Simulation summary

According to vdW-DF-C09, a neutral vacant Ba site (VBa) (8-fold site) in Ba₃CaMg₂ in P4/mmm, no. 123 (24-atom simulation cell, with respect to the elemental phases) (remark: doubtful: it includes the strain energy of another functional's geometry) has a defect formation energy of 2.85 eV.
At the optB86b-vdW level, a Cr₄Ni(010) slab in Fmmm, no. 69 (film thickness 7.7 Å) (remark: doubtful: it includes the strain energy of another functional's geometry) shows an E_surf of 3.28 J m-2.
At the r2SCAN level, a Fe-on-Al substitution (FeAl) (next to 8 Al, 1 Cu, 2 Ti and 1 W) in Ti₂WCuAl₈ in Amm2, no. 38 (on 1 of 24 sublattice sites) shows a cell length a of 8.004 Å, a b of 3.840 Å, a c lattice constant of 11.72 Å, an average distance from the dopant site to its 12 nearest neighbors of 2.720 Å and a volume change per atom of -0.837 %.
According to r2SCAN, MoPt2 in Cmmm has an average volume per atom of 15.4 Å³ per atom. Experiment gives MoPt2 (Immm) a volume of 14.77 Å³/atom (diffraction).
At the HSE12 level, a neutral O interstitial defect (Oᵢ) in LaFe₃Ge₂ in P6₃/mmc, no. 194 (supercell size: 36 atoms) shows a near-E_F spin polarization of -13.08 % and a largest local magnetic moment (spin contribution) of 3.116 Bohr magnetons.
According to PBEsol, a neutral vacant Te site (VTe) (site 5 of 5) in a sheet of Sb₄STe₅ (supercell size: 20 atoms) (remark: doubtful) has an ionization potential of 4.65 eV.
At the r2SCAN level, Ag4AlGaB2S8 in C2 shows an average volume per atom of 18.7 Å³ per atom.
According to r²SCAN+SOC, ScTiSnN in P6₃mc, no. 186 (remark: doubtful: it includes the strain energy of another functional's geometry) has a formation energy from the elements of -1.28 eV/atom.
According to SevenNet-l3i5 (machine-learned potential), a neutral C interstitial in NpNi2Si2 in I4/mmm (40-atom cell, from the pure elements) has a defect formation energy of 1.87 eV.
At the OFR2 level, Y2TeSe in P4mm shows an electronic DOS in a window of about ±0.4 eV centered on the Fermi energy of 0.518 states/eV per atom.
According to HSE06, a Mg₂MnGaN₄(110) slab in Pmn2₁, no. 31 (film thickness 8.5 Å) has a largest local magnetic moment (spin contribution) of 1.861 Bohr magnetons.
According to PBEsol+DMFT, a Ti₆C₂N(001) slab in P4₂/mnm, no. 136 (film thickness 9.2 Å) has a maximum dynamically screened moment of a d shell in the paramagnetic state of 0.278 Bohr magnetons, a max. instantaneous d moment of 1.590 Bohr magnetons and a quasiparticle mass enhancement factor m*/m_b of 1.256.
At the PBEsol level, a Pb-on-Sn substitution (PbSn) in dicalcium stannate in Imma, no. 74 (on 1 of 4 sublattice sites) shows a substitution energy E_sub of 2.44 eV.
According to PBEsol, CoMnS₃ in P2₁/m, no. 11 has an average volume per atom of 14.4 Å³ per atom.
According to r2SCAN, a neutral vacant Zn site (VZn) (site 2 of 2) in TiRh₄Zn₂Ga in P4/mmm, no. 123 (supercell size: 32 atoms) has an average outward relaxation of the first-neighbor shell around the defect of -0.025 Å and a max. displacement of host atoms of 0.040 Å.
According to HSE06, the (010) surface of MgTi5N6 in C2/m (8.9 Å film) has a workfunction of 3.14 eV.